Calculated properties

The Zn_In defect (site 2 of 5) in Al1 As6 In5 (P1, triclinic) (1 in 10) was studied in GGA-PBE, where its substitution energy equals 0.49 eV.
Within GGA-PBEsol, the (100) surface plane of Ga1 Pt2 Sb1 (Pmn21, orthorhombic) (7.6 Å film) is found to have a mean distance to the nearest neighbour of 2.512 Å, a distance between the film's outermost nuclei of 6.370 Å and a shortest distance between two atoms of 2.465 Å.
Within r2SCAN+rVV10, cesium hexafluorobismuthate (R-3, rhombohedral) (remark: doubtful: it includes the strain energy of another functional's geometry) is found to have a formation energy of -2.42 eV per atom.
Within LDA, a (10-10) surface slab of palladium (about 9 Å thick, with Ni for the outermost Pd) is found to have a density of states within about 0.2 eV of the Fermi level of 1.940 states/eV per atom, a spin polarisation near the Fermi level of -57.32 % and a largest spin moment on one atom of 0.784 μB.
Within GGA-PBE, Au substituting for Pt in K2PtC2 (P-3m1) (under +2% of biaxial strain in the (0001) plane, 25% Au) is found to have a lattice constant a of 5.291 Å, a lattice constant c of 5.225 Å, a mean distance from the doped site to its 2 nearest neighbours of 1.986 Å and a change in volume per atom of 0.154 %.
Within GGA-PBEsol, Cd4ZnS3Se2 (Imm2) is found to have a transverse speed of sound in a polycrystal of 1.910 km/s and an elastic Debye temperature of 219.5 K.
InAl2N3 (Cmc21) was studied in GGA-PBE, where its lattice constant a equals 3.256 Å, its lattice constant b equals 17.14 Å and its lattice constant c equals 5.274 Å.
The (100) surface plane of Fe1 Ni4 Pd2 (C2/m, monoclinic) (12.7 Å film) was studied in GGA-PBEsol, where its mean distance to the nearest neighbour equals 2.463 Å, its distance between the film's outermost nuclei equals 12.06 Å and its shortest distance between two atoms equals 2.408 Å.
Within GGA-PBE, As1 Ga2 In3 P4 (R3m, rhombohedral) is found to have a bulk modulus of 62 GPa.
gallium(II) sulfide (R-3m, rhombohedral) (under +2.4% of biaxial strain in the (0001) plane) was studied in PBE+D3(BJ), where its lattice constant a equals 3.703 Å and its lattice constant c equals 22.71 Å. When unstrained GaS (3-layer polytype, R-3m) is measured, a = 3.605, c = 23.45 Å (powder X-ray diffraction).
Within GGA-PBEsol, iron diantimonide (Pnnm, orthorhombic) is found to have a lattice constant a of 5.775 Å, a lattice constant b of 6.428 Å, a lattice constant c of 3.119 Å, a density of 8.588 g/cm³, a mean distance to the nearest neighbour of 2.525 Å and a shortest distance between two atoms of 2.525 Å. When FeSb2 (Pnnm) is measured, a = 5.828, b = 6.533, c = 3.196 Å (300 K, synchrotron powder diffraction, on the paper's own axes) and the density is 8.154 g/cm³ (loellingite, 298 K).
Within MACE-MPA-0 (machine-learned potential), the neutral O_i defect in body-centered cubic gold (32-atom cell, from the pure elements) is found to have a formation energy of 1.11 eV.
Within GGA-PBE, Ga2 O6 Zn3 (Cm, monoclinic) is found to have a volume of 11.6 Å³ per atom.
Within LDA, ordered SnS1.25Se0.75 (P3m1, trigonal) is found to have a hole mass (harmonic mean over directions) of 0.728 m_e.
Within HSE, a neutral S-on-Mo antisite in a sheet of MoW2S6 (36-atom cell) is found to have a theoretical widest gap near the Fermi level of 0.968 eV and a theoretical gap between filled and empty levels of 0.968 eV.
Within GGA-PBEsol, the (10-10) surface plane of wurtzite aluminum phosphide (P63mc, hexagonal) (10.1 Å film) is found to have an ionization energy of 5.61 eV.